First-principles data

## palladium(1 1 1) surface, 13.4 Å film
EAM (force field) results
surface energy γ: 1.51 J m⁻²
lab value: Pd (fcc, Fm-3m): mean surface energy 2.1 J/m²

## MnZnSe2 (R3m)
GGA-PBE results
calculated energy of the lowest unoccupied state relative to the highest occupied state: 0.102 eV

## niobium(II) oxide (Pm-3m, #221), neutral O monovacancy, 24-atom cell, Nb-rich
MACE-MPA-0 (machine-learned potential) results
E_f: 1.69 eV

## ordered Mg0.5Zn0.5O(11-20) surface (R3m, #160), 4.9 Å film
DFT-LDA results
electron affinity: 3.87 eV

## beta-trisilicon tetranitride (P6_3/m, #176)
LAK results
remark: doubtful: it includes the strain energy of another functional's geometry
ΔEf: -1.28 eV per atom
lab value: formation enthalpy -828 kJ/mol (powder, 298.15 K, fluorine combustion calorimetry)

## TiTaSi4 (F222, #22), neutral Ta monovacancy, 36-atom cell
r²SCAN results
mean radial shift ⟨Δr⟩ of the defect's first neighbours (negative if inward): -0.071 Å
maximum host-atom displacement Δr_max: 0.203 Å

## PdGa5 (I4/mcm)
rSCAN results
remark: doubtful
electronic density of states near the Fermi level (within about 0.4 eV): 0.219 states/eV per atom

## boron antimonide, film, in (110) orientation,, about 8 Å thick
HSE results
IP: 5.24 eV

## CoMoGe2 (P21)
GGA-PBE results
remark: doubtful: it includes the strain energy of another functional's geometry
ΔEf: 0.04 eV per atom

## WNbSi4 (I41/amd), (001) surface, 8.0 Å film
GGA-PBEsol results
mean nearest-neighbor separation: 2.531 Å
slab thickness between the outermost nuclei: 6.362 Å
min. internuclear distance: 2.518 Å

## yttrium(III) fluoride (Pnma, #62)
PBE0@PBE results
calculated min. direct gap: 10.88 eV

## Sc2AlIn3N6 (P2/m, #10)
r²SCAN results
mass density: 6.520 g/cc
mean nearest-neighbor separation: 2.207 Å
a-axis length: 5.546 Å
b: 3.199 Å
unit-cell edge length c: 7.830 Å
angle β between the conventional lattice vectors a and c: 90.19 deg

## CsMnP(1 0 0) surface (P4/nmm, #129), 9.5 Å film
DFT-LDA results
total magnetic moment per atom: 0.64 Bohr magnetons per atom

## TaCo3, (0001) film, about 10 Å thick, with Al for the outermost Co
GGA-PBE results
remark: doubtful
work function φ: 4.05 eV

## Bi3SbTe6, neutral Sb on the Bi site (site 2 of 3) in a sheet, 20-atom cell
GGA-PBE results
IP: 5.27 eV

## Cd2ZnS2Se(0 1 0) surface (Imm2, #44), 6.1 Å film
SCAN results
electron affinity: 3.71 eV

## TiW4 (Fmmm), (010) surface, 6.7 Å film
GGA-PBE results
calculated electronic band gap: 0.00 eV

## B2 IrGa(1 1 0) surface, 8.7 Å film
GGA-PBE results
surface energy γ: 1.17 J m⁻²

## CoAl2(0 0 1) surface (I4/mmm, #139), 16.6 Å film
GGA-PBE results
work function φ: 3.01 eV

## BaAl4 (I4/mmm, #139), neutral Al monovacancy (4-fold site), under +1.5% of biaxial strain in the (001) plane, 25-atom cell, Al-rich
PET-MAD-S 1.6 (machine-learned potential) results
E_f: 1.37 eV

## hcp Cu (P63/mmc), (0001) surface, 8.2 Å film
GGA-PBEsol results
work function φ: 4.91 eV
lab value: Cu (phase not stated): work function 4.59 eV (one particular crystal face)

## InGaPAs (P3m1), (11-20) surface, 6.1 Å film
GGA-PBEsol results
mean nearest-neighbor separation: 2.426 Å
slab thickness between the outermost nuclei: 4.768 Å
min. internuclear distance: 2.328 Å

## 1T-titanium(IV) selenide (P-3m1, #164)
rSCAN results
electronic density of states near the Fermi level (within about 0.2 eV): 0.237 states/eV per atom
average electron speed at the Fermi level: 3.271 10⁵ m/s

## MgZnGe2O6 (R3), F substituting for O (3-fold site), 1 in 24
r²SCAN results
calculated widest band gap in the vicinity of the Fermi level: 3.441 eV
calculated energy of the lowest unoccupied state relative to the highest occupied state: 0.000 eV

## SnCSi4 (P1, #1)
GGA-PBEsol results
VRH shear modulus G: 63.44 GPa
Young's modulus (Voigt–Reuss–Hill average): 157.3 GPa
maximum phonon frequency at Γ (simulation cell): 744.8 cm⁻¹
mixing enthalpy with respect to Cm SnSi2 and Cm CSi2: 34.52 meV per atom
VRH Poisson's ratio: 0.239
aggregate compressional wave velocity VP: 7.044 km/s

## zirconium orthogermanate (Cmmm, #65)
SevenNet-l3i5 (machine-learned potential) results
average volume per atom: 11.5 Å³/atom
lab value: ZrGeO4 (I41/a): volume 10.41 Å³/atom (diffraction)

## TiMnSi2 (Pmn21), (100) surface, 7.5 Å film
PET-OMat-S (machine-learned potential) results
surface energy γ: 1.69 J m⁻²

## ScBiO2Se (Cmcm)
DFT-LDA results
mh* (harmonic average over directions): 0.472 m_e

## Cr2AlB2 (Cmmm, #65)
DFT-LDA results
electronic density of states near the Fermi level (within about 0.4 eV): 0.512 states/eV per atom

## ordered Cs0.5Rb0.5W2O6 (F-43m, #216)
DFT-LDA results
average volume per atom: 15.0 Å³/atom

## HfSnO4 (P2_1/c, #14)
GLLB-SC results
calculated min. direct gap: 5.130 eV

## ordered Ge0.25Sn0.25Si0.5O2 (P3, #143)
LAK results
calculated electronic band gap: 3.44 eV